Calculated properties

Within hybrid DFT (HSE06), a neutral vacant Ge site (next to 3 C) in Ge3Si5C6 (Cm) (42-atom supercell, referenced to the pure elements) (remark: doubtful: it includes the strain energy of another functional's geometry) is found to have a formation energy E_f of 2.91 eV.
Within r²SCAN+rVV10, a neutral Li interstitial in V2WNbS8 (P3m1) (36-site supercell) is found to have a near-Fermi-level density of states (DOS, window half-width ≈ 0.4 eV) of 0.294 states/eV per atom, a spin polarization near the Fermi level of -53.66 %, a total magnetic moment per cell of 7.086 μ_B and a largest atomic spin magnetic moment of 0.819 μ_B.
In2CdGeN4 (I-42m) was studied in DFT (r2SCAN), where its compression modulus equals 151 GPa.
A neutral vacant Ir site in InIr2Ti2 (P4/mbm) (40-site supercell) was studied in DFT (PBEsol), where its near-Fermi-level density of states (DOS, window half-width ≈ 0.4 eV) equals 0.688 states/eV per atom.
A thin (110)-oriented layer of InZnSr4 (roughly 8 angstroms thick) was studied in HSE12+SOC, where its vacuum work function equals 2.84 eV.
Hf substituting for Sr in SrCu2O3 (Cmmm) (1 in 6) was studied in DFT (PBEsol), where its substitution energy equals -1.15 eV.
Within PBEsol+D3, an isolated sheet of BiSbTe3 is found to have an IP of 5.03 eV.
Within r²SCAN+D3(BJ), Sc6Si2GeBr6 (C2/m) is found to have a theoretical electronic band gap of 0.00 eV.
A Rh dopant on a Mo site in tetragonal strontium molybdate(VI) (12.5% Rh-doped) was studied in DFT (PBEsol) (remark: doubtful), where its theoretical widest gap in the density of states around E_F equals 1.127 eV.
Al7CoTa2Ti2 (Imm2) was studied in DFT (r2SCAN), where its near-Fermi-level density of states (DOS, window half-width ≈ 0.4 eV) equals 0.491 states/eV per atom, its spin polarization near the Fermi level equals -9.91 % and its largest atomic spin magnetic moment equals 1.515 μ_B.
Within hybrid DFT (HSE06), In2ZnSc(001) (Cmcm) (thickness t = 5.0 Å) (remark: doubtful) is found to have a near-Fermi-level density of states (DOS, window half-width ≈ 0.2 eV) of 0.540 states/eV per atom.
A Sn dopant on an Al site in Al2CuRh3 (P4/mmm) (sublattice concentration 1/8) was studied in DFT (PBEsol), where its near-Fermi-level density of states (DOS, window half-width ≈ 0.4 eV) equals 0.533 states/eV per atom.
Within hybrid DFT (HSE06), PdRh2Si2 (P4/mbm) is found to have a near-Fermi-level density of states (DOS, window half-width ≈ 0.4 eV) of 0.288 states/eV per atom.
Within DFT (LDA), Pd2SrSb(100) (Pnma) (thickness t = 11.6 Å) is found to have a near-Fermi-level density of states (DOS, window half-width ≈ 0.2 eV) of 0.576 states/eV per atom.
A neutral vacant Hf site in TaHfSe (P4/nmm) (24-atom supercell, referenced to the pure elements) was studied in HSE06+D3(BJ) (remark: doubtful: it includes the strain energy of another functional's geometry), where its formation energy E_f equals 3.45 eV.
A neutral Si vacancy (next to 1 Mo, 2 Nb, 5 Si and 2 W) in NbWMo2Si8 (I4/mmm) (24-atom cell, from the pure elements) was studied in WC (remark: doubtful: it includes the strain energy of another functional's geometry), where its formation energy E_f equals 3.17 eV.
lead monotelluride (P63/mmc) was studied in SCAN, where its volume equals 34.9 Å³/atom. Experiment gives PbTe (Fm-3m) a volume of 29.18 Å³/atom (diffraction).
An isolated sheet of MoMgF6 (C2/m) (1 monolayer) was studied in rVV10, where its largest atomic spin magnetic moment equals 1.690 μ_B.
Within r²SCAN+D3(BJ), boron disulfide (P21/c) is found to have a cell length a of 6.814 Å, a unit-cell parameter b of 10.54 Å, a length of lattice vector c of 7.711 Å and an interaxial angle β in the conventional cell of 117.6 deg.
Within DFT (r2SCAN), Ge6SSe4Te (P3m1) is found to have a theoretical widest gap in the density of states around E_F of 0.299 eV and a theoretical electronic gap between occupied and empty levels of 0.299 eV.
Within DFT (r2SCAN), Rh2Ta(100) (Cmmm) (thickness t = 3.9 Å) is found to have a specific surface energy of 2.67 J/m2.
GaNiAg2F8(010) (Cmmm) (thickness t = 3.7 Å) was studied in r²SCAN+rVV10 (remark: doubtful: the smearing may have much effect on the result), where its net spin moment equals 0.08 μB/atom.
Within PBEsol+DMFT, Fe2YAsP (Fmm2) is found to have a max. long-lived d moment (PM state) of 0.197 μ_B, a largest instantaneous d-shell moment m_inst of 1.685 μ_B and a quasiparticle mass enhancement factor m*/m_b of 1.287.
Si substituting for Ge (site 1 of 2) in CuGe2As3 (Cc) (1 in 12) was studied in hybrid DFT (HSE06) (remark: doubtful: the cell isn't fully relaxed), where its theoretical widest gap in the density of states around E_F equals 0.263 eV and its theoretical electronic gap between occupied and empty levels equals 0.263 eV.
CdSn6ZnO8 (Pm) was studied in DFT (LDA), where its near-Fermi-level density of states (DOS, window half-width ≈ 0.4 eV) equals 0.142 states/eV per atom.
Within rMS-RPBEl, NbTiZr2N4 (P4mm) is found to have a near-Fermi-level density of states (DOS, window half-width ≈ 0.4 eV) of 0.368 states/eV per atom.
Within PET-OMAD-S (machine-learned potential), a Se dopant on a P site in Sc6P2Te3S (P-1) (sublattice concentration 1/6) is found to have a substitution energy of -0.11 eV.
Mn substituting for W in 2H-WTe2 (P63/mmc) (1 in 8) was studied in DFT (r2SCAN), where its theoretical electronic gap between occupied and empty levels equals 0.000 eV.
ilmenite-type zinc metagermanate (R-3) was studied in hybrid DFT (HSE06), where its theoretical widest gap in the density of states around E_F equals 4.424 eV and its theoretical electronic gap between occupied and empty levels equals 4.424 eV.
SnPb3Te3S (Cm) was studied in DFT (r2SCAN), where its E_form equals -0.47 eV per atom.
Within DFT (r2SCAN), a neutral Ru-on-Br antisite defect in K2PtCl6-type RuK2Br6 (36-site supercell) is found to have an average displacement of first-nearest-neighbor atoms away from the defect site of -2.135 Å and a maximum host-atom displacement of 2.135 Å.
Within DFT (PBEsol), tetragonal AuCsI3 is found to have a volume of 39.8 Å³/atom. In experiments on AuCsI3 (I4/mmm), the volume is 41.49 Å³/atom (297 K, diffraction).